{"compound": "scandium monosulfide", "space_group": "No. 194", "experiment": "ScS (Fm-3m): formation enthalpy -413 kJ/mol (powder, 298 K, mass-loss Knudsen effusion)", "method": "HSE06", "remark": "doubtful: it includes the strain energy of another functional's geometry", "E_f [eV atom⁻¹]": -1.97}
{"compound": "BaMgO2", "space_group": "No. 129", "method": "DD-RSH-CAM", "calculated band-gap energy [eV]": 5.55}
{"compound": "NiAs-type SnCu", "system": "(10-10)-plane biaxial strain: -1.2%", "method": "LDA", "density of states N(E) averaged over approximately EF ± 0.2 eV [states/eV per atom]": 0.327, "average band velocity magnitude at EF [10⁵ m/s]": 11.67}
{"compound": "L12 VRh3", "system": "uniaxially strained by +1.5% along [111]", "method": "OFR2", "density of states N(E) averaged over approximately EF ± 0.2 eV [states/eV per atom]": 0.583, "average band velocity magnitude at EF [10⁵ m/s]": 4.886, "energy relative to the unstrained structure [meV atom⁻¹]": 4.572, "uniaxial stress σ (positive in tension) [GPa]": 7.402}